Calculated properties

Q: What does HSE06+D3 give for GaSBr [C2/m]?
A: The density is 3.636 g/cm³, the mean distance to the nearest neighbour is 2.288 Å, the lattice constant a is 14.42 Å, the lattice constant b is 3.703 Å, the lattice constant c is 6.780 Å and the β of the conventional cell is 113.5 °.

Task: estimate the N12-SX result for ordered Cs0.5Rb0.5AlS2 [C2] (uniaxially strained by -3% along [010], zero transverse strain).
Answer: calculated band gap 4.66 eV

Q: What does DFT-r2SCAN give for AgNi2AlO4 [I-42m] (biaxially strained by -1.2% in the (110) plane)?
A: The magnetic moment is 0.50 μB/atom.

Task: estimate the SCAN+rVV10 result for Ga4B2N4AsP [Cm].
Answer: formation energy -0.45 eV/atom

Task: estimate the DFT-HSE06 result for Li4OI2 [I4/mmm] (on the lattice of Li4OBr2).
Answer: calculated smallest direct gap 5.801 eV

Task: estimate the DFT-PBEsol result for Sn2GeSi5 [P-42m].
Answer: volume 23.6 Å³/atom

Q: What does MACE-MPA-0 (machine-learned potential) give for RbAg3TeSe [P3m1]?
A: The formation energy is -0.41 eV/atom.

Q: What does AM05 give for Be4SO3 [P-43m]?
A: The shear modulus (Hill average) is 112.8 GPa, the Young's modulus (Hill average) is 275.3 GPa, the highest zone-centre vibration of the computed cell is 939.7 cm⁻¹, the energy of mixing from BeS and BeO in the F-43m structure is 267.9 meV/atom, the Poisson's ratio (Hill average) is 0.220 and the longitudinal speed of sound in a polycrystal is 10.59 km/s.

Q: What does DFT-PBEsol give for Cr5Al4Si [P4/mmm]?
A: The lowest optical phonon at the zone centre (negative if imaginary) is 104.8 cm⁻¹.

Task: estimate the DFT-r2SCAN result for ordered CuAlS1.5Te0.5 [C2] (biaxially strained by +1.5% in the (100) plane) (remark: without LO-TO splitting).
Answer: highest zone-center phonon 420 cm-1

Q: What does DFT-HSE06 give for TaZrMo4 [F-43m]?
A: The bulk modulus is 233 GPa.

Task: estimate the r2SCAN+D3(BJ)+SOC result for Cd2OS [P3m1] (at 1.5 GPa).
Answer: volume 19.8 Å³/atom

Task: estimate the DFT-HSE06 result for La3YSc4Sb4 [I4mm].
Answer: calculated band gap 0.00 eV

Q: What does PBEsol+D3(BJ) give for Al4PAs3 [P-4m2]?
A: The elastic constant C13 is 62.17 GPa, the elastic constant C33 is 115.9 GPa, the elastic constant C44 is 53.58 GPa, the Poisson's ratio (Hill average) is 0.282, the Vickers hardness (empirical estimate) is 6.169 GPa and the longitudinal speed of sound in a polycrystal is 6.232 km/s.

Task: estimate the DFT-r2SCAN result for ordered Mg0.5Cd0.5SnSb2 [I-4].
Answer: hole mass (harmonic mean over directions) 0.078 m_e

In the lab, unstrained KCoO2 (P4/nmm) shows a volume of 14.36 Å³/atom (diffraction).
Q: What does r2SCAN+rVV10 give for KCoO2 [P4/nmm] (biaxially strained by -1% in the (001) plane) (remark: not the ground state)?
A: The volume is 13.9 Å³/atom.

Task: estimate the vdW-DF2 result for AuCdI3 [C2/m].
Answer: calculated smallest direct gap 0.724 eV

Task: estimate the DFT-HSE06 result for HfCu3 [Pm-3m].
Answer: formation energy 0.19 eV/atom

Task: estimate the SCAN result for Sr2Pb [Fm-3m].
Answer: hole mass (harmonic mean over directions) 0.498 m_e

Task: estimate the DFT-PBEsol result for NbRu3 [P6_3/mmc].
Answer: lowest optical phonon at the zone centre (negative if imaginary) -47.07 cm⁻¹

Q: What does DFT-PBEsol give for K2Cd2SPo2 [C2/m]?
A: The hole mass (harmonic mean over directions) is 0.602 m_e, the shear modulus (Hill average) is 6.61 GPa, the Young's modulus (Hill average) is 17.59 GPa, the highest zone-centre vibration of the computed cell is 314.1 cm⁻¹, the Poisson's ratio (Hill average) is 0.331 and the longitudinal speed of sound in a polycrystal is 2.225 km/s.

Task: estimate the DFT-PBEsol result for SrMg2InSn [I4mm] (applied [110]–[001] shear of +5.4%) (remark: without LO-TO splitting).
Answer: highest zone-center phonon 238 cm-1

Q: What does PET-OMAD-S+D3(BJ) (machine-learned potential) give for ZnSiN2 [R3m] (pressure: 2.5 GPa)?
A: The volume is 10.1 Å³/atom.

Experiment gives unstrained BaO (NaCl structure, Fm-3m) a band gap of 3.98 eV (2 K, direct, at X).
Task: estimate the DFT-HSE06 result for NiAs-type BaO [P63/mmc] (+1.2% uniaxial strain along [1-100]).
Answer: calculated band gap 3.79 eV

Task: estimate the r2SCAN+SOC result for LuCoC2 [Amm2].
Answer: density of states within about 0.2 eV of the Fermi level 0.359 states/eV per atom

Q: What does PBEsol+D3(BJ) give for Mg4SnSe5 [Immm]?
A: The electron effective mass is 0.30 m_e.

In the lab, unstrained ZnSe (cubic, F-43m) shows a static permittivity of 9.25 (constant stress).
Q: What does DFT-r2SCAN give for ZnSe (+2.25% uniaxial strain parallel to [110])?
A: The static dielectric constant is 9.6.

Q: What does DFT-HSE06 give for ordered Hf0.5Zr0.5Au [P4mm]?
A: The volume is 19.6 Å³/atom.

Q: What does DFT-PBEsol give for LaAlSn [P-6m2]?
A: The density of states within about 0.2 eV of the Fermi level is 0.218 states/eV per atom.

Task: estimate the DFT-r2SCAN result for TiNiCuAl [F-43m].
Answer: lattice constant a 5.909 Å, density 6.346 g/cm³, mean distance to the nearest neighbour 2.559 Å, shortest distance from Ti to its first shell of neighbours 2.559 Å and longest distance from Ti to its first shell of neighbours 2.559 Å

Q: What does DFT-HSE06 give for infinite-layer SrCuO2 [P4/mmm] (biaxially strained by +1.6% in the (001) plane)?
A: The density of states within about 0.2 eV of the Fermi level is 0.145 states/eV per atom, the energy relative to the unstrained cell is 7.332 meV/atom and the mean in-plane stress, positive in tension is 5.401 GPa.

Task: estimate the rVV10 result for GeH2 [P4_32_12].
Answer: density 3.147 g/cm³, mean distance to the nearest neighbour 1.676 Å, lattice constant a 4.552 Å, lattice constant c 7.605 Å and mean distance from the H site to its first shell of neighbours 1.676 Å